In experiments on MgO (Fm-3m), the density is 3.58 g/cm³ (Irtran 5) and a = 4.2 Å (fcc).
Task: estimate the DFT (PBEsol) result for magnesia (MgO) (space group Fm-3m, no. 225).
Answer: D_calc 3.567 g cm⁻³, nearest-neighbor distance averaged over all atoms 2.109 Å, lattice constant a 4.218 Å and mean bond length between the O site and its 6 nearest neighbours 2.109 Å

In the lab, SiO2 (Pbcn) shows a density of 4.3 g/cm³ (seifertite) and a = 4.099, b = 5.018, c = 4.547 Å (powder, on the paper's own axes).
Q: What does DFT (PBE) give for α-PbO2-type silicon dioxide?
A: The D_calc is 4.215 g cm⁻³, the nearest-neighbor distance averaged over all atoms is 1.779 Å, the lattice constant a is 4.114 Å, the lattice constant b is 5.082 Å, the lattice parameter c is 4.528 Å and the mean bond length between the Si site and its 6 nearest neighbours is 1.801 Å.

Q: What does DFT (PBE) give for ZrNiSi2 (space group P4/mmm, no. 123)?
A: The D_calc is 5.854 g cm⁻³, the nearest-neighbor distance averaged over all atoms is 2.723 Å, the lattice constant a is 3.947 Å, the lattice parameter c is 3.753 Å and the mean bond length between the Zr site and its 12 nearest neighbours is 2.746 Å.

Task: estimate the PBE+D3(BJ) result for TiSnSe4 (space group P3m1, no. 156).
Answer: D_calc 5.689 g cm⁻³, nearest-neighbor distance averaged over all atoms 2.636 Å, lattice constant a 3.680 Å, lattice parameter c 12.01 Å and mean bond length between the Se site and its 3 nearest neighbours 2.637 Å